Calculated properties

MACE-MPA-0 (machine-learned potential) predicts that TiIrO₄ in Cmmm (ε_[001] = -2%, uniaxial) (remark: without LO-TO splitting) has a highest-frequency Γ mode without LO–TO splitting of 661 cm-1.

PBE+D3(BJ) gives Ge2SSe3 in P3m1 (on the lattice of Ti2SSe3) a mean NN distance of 2.490 Å and a ⟨d⟩ from the Ge site to its 6 NNs of 2.498 Å.

DFT-PBE predicts that MoZr₂N₃ in P-3m1 has a N(E) within ~0.2 eV of EF of 0.524 states/eV per atom.

PBE+U gives Na₅NiO₄ in Pmn2₁ a magnetic moment per atom of 0.0 μB/atom.

revPBE+D3(BJ) gives ordered In₀.₂Ga₀.₈P in I-4m2 an electron band mass of 0.15 m_e.

DFT-PBEsol gives rock-salt InN in Fm-3m (at the lattice parameters of ScN) a calculated direct gap Eg,dir of 2.123 eV. In the lab, unstrained InN (wurtzite, P63mc) shows a band gap of 0.69 eV (0 K).

r²SCAN+rVV10 gives AuIn in P4/mmm (Cmmm starting structure) a volume per atom of 20 Å3/atom.

DFT-PBEsol gives cubic CaZrO3 in Pm-3m (at 3 GPa) (remark: doubtful) an orientationally averaged effective hole mass (harmonic average) of 1.247 m_e.

MACE-MPA-0 (machine-learned potential) predicts that FeCoPd₂ in I-4m2 has a formation energy of 0.0 eV/atom.

DFT-r2SCAN predicts that InGa₂P₂As in P3m1 has an electron band mass of 0.10 m_e.

MACE-MPA-0 (machine-learned potential) predicts that RuIr₂Co in C2/m (biaxially strained by +1.6% in the (001) plane, cell otherwise fixed) has an energy relative to the unstrained structure of 15.74 meV atom⁻¹ and an average in-plane stress (tensile positive) of 11.07 GPa.

WC gives Na₂O in Pn-3m a volume per atom of 21 Å3/atom. Experimentally, Na2O (Fm-3m) has a volume of 14.25 Å³/atom (diffraction).